| Compound | Symmetry | System | Functional | Remark | Result | lab value |
|---|---|---|---|---|---|---|
| Hg2CuTi-type Ti2CoSi | - | - | r2SCAN | - | highest spin magnetic moment among all atomic sites 1.565 μB | - |
| Cs2RuClBr5 | I4mm | - | HSE06 | - | highest spin magnetic moment among all atomic sites 1.556 μB | - |
| Cu2CoHfSe4 | I-42m | - | HSE06 | - | highest spin magnetic moment among all atomic sites 2.479 μB | - |
| Ba2RuBO6 | Fm-3m | - | r2SCAN+SOC | not the ground state | highest spin magnetic moment among all atomic sites 1.796 μB; maximum absolute local orbital moment 0.028 μB | - |
| Ba3CoO6 | C2/m | - | PBEsol | doubtful: two programs disagree under PBEsol | highest spin magnetic moment among all atomic sites 1.566 μB | - |
| GdGa3O6 | R3 | -1.2% uniaxial strain along [0001] | MGGAC | - | highest spin magnetic moment among all atomic sites 6.795 μB | - |
| Sr2CrTaO6 | I4/m | - | HSE06 | not the ground state | highest spin magnetic moment among all atomic sites 2.563 μB | - |
| VPb2I6 | C2/m | - | LC-ωPBE | - | highest spin magnetic moment among all atomic sites 2.838 μB | - |
| Fr2Mn2BrCl5 | Amm2 | +2.4% uniaxial strain parallel to [100] | r2SCAN | not the ground state | highest spin magnetic moment among all atomic sites 4.568 μB; energy relative to the unstrained structure 2.498 meV atom⁻¹; uniaxial stress (tension positive) 1.075 GPa | - |
| CoNiF2Br2 | Pm | - | r2SCAN | - | highest spin magnetic moment among all atomic sites 2.607 μB | - |
| CrTiSi3C5 | P3m1 | biaxially strained by -0.5% in the (0001) plane | HSE06 | - | highest spin magnetic moment among all atomic sites 2.100 μB; energy relative to the unstrained structure 0.838 meV atom⁻¹; average in-plane stress (tensile positive) -2.430 GPa | - |
| CoAgGaSe2S | P1 | - | HSE06 | not the ground state | highest spin magnetic moment among all atomic sites 2.591 μB | - |
| CuV2O6 | P-1 | - | M05 | - | highest spin magnetic moment among all atomic sites 0.694 μB | ordered moment 0.72 μB (triclinic, for Cu, 0 K, powder neutron diffraction with NMR extrapolation) |
| Mg2Mn3O8 | P63mc | - | r2SCAN0 | - | highest spin magnetic moment among all atomic sites 2.759 μB | - |
| Gd2Si2O7 | C2/m | at 10 GPa | r2SCAN | - | highest spin magnetic moment among all atomic sites 6.904 μB | - |
| CuSO4 | I-4 | - | vdW-DF-cx+U | - | highest spin magnetic moment among all atomic sites 0.697 μB | CuSO4 (Pnma): ordered moment 0.83 μB (for Cu, 4.2 K) |
| CaMnCr4Se8 | F-43m | +0.5% uniaxial strain parallel to [111] | r2SCAN | - | highest spin magnetic moment among all atomic sites 4.443 μB; energy relative to the unstrained structure 0.124 meV atom⁻¹; uniaxial stress (tension positive) 0.342 GPa | - |
| Cu2MnSiSe4 | Fmm2 | - | OFR2 | - | highest spin magnetic moment among all atomic sites 4.213 μB | - |
| SrVF6 | R-3m | (11-20) plane strained biaxially by +2%, remaining dimensions unchanged | r2SCAN | - | highest spin magnetic moment among all atomic sites 0.835 μB; energy relative to the unstrained structure 3.001 meV atom⁻¹; average in-plane stress (tensile positive) 2.264 GPa | - |
| ZnCoP2O7 | P1 | - | HSE06 | - | highest spin magnetic moment among all atomic sites 2.740 μB | - |
| CoPb2I6 | C2/m | - | r2SCAN+rVV10 | - | highest spin magnetic moment among all atomic sites 2.561 μB | - |
| Mg3VO4 | P2/c | biaxially strained by -3.6% in the (100) plane | optB88-vdW | - | highest spin magnetic moment among all atomic sites 2.167 μB | - |
| RbOsF6 | R-3m | - | r2SCAN+D3(BJ) | - | highest spin magnetic moment among all atomic sites 1.672 μB | - |
| AgMnInS3 | P1 | - | Hartree-Fock | - | highest spin magnetic moment among all atomic sites 4.774 μB | - |
| SrPbFeBiO6 | F-43m | at the lattice parameters of SrPbFeNbO6 | HSE06 | - | highest spin magnetic moment among all atomic sites 4.124 μB | - |
| NaMoTl2F6 | Fm-3m | - | HSE06 | - | highest spin magnetic moment among all atomic sites 1.988 μB | - |
| Mg2NiO3 | Immm | -0.5% uniaxial strain parallel to [100] | PBEsol+U | - | highest spin magnetic moment among all atomic sites 1.748 μB; energy relative to the unstrained structure 0.221 meV atom⁻¹; uniaxial stress (tension positive) -1.576 GPa | - |
| NbMoSeTe3 | P3m1 | - | PBEsol+SOC | doubtful: a missing or small moment may come from starting with too little spin, or none | highest spin magnetic moment among all atomic sites 0.027 μB | - |
| NiO2F2 | P-1 | at the lattice parameters of PdO2F2 | r2SCAN+rVV10 | - | highest spin magnetic moment among all atomic sites 1.393 μB | - |
| CdNiC2O6 | R-3 | - | LDA | - | highest spin magnetic moment among all atomic sites 1.558 μB | - |
| InFeB2O6 | R-3 | +1% uniaxial strain parallel to [11-20] | r2SCAN | not the ground state | highest spin magnetic moment among all atomic sites 4.132 μB; energy relative to the unstrained structure 0.813 meV atom⁻¹; uniaxial stress (tension positive) 2.680 GPa | - |
| Co2Ge2STe3 | R3m | on the lattice of Sn2Ge2STe3 | HSE06 | - | highest spin magnetic moment among all atomic sites 1.927 μB | - |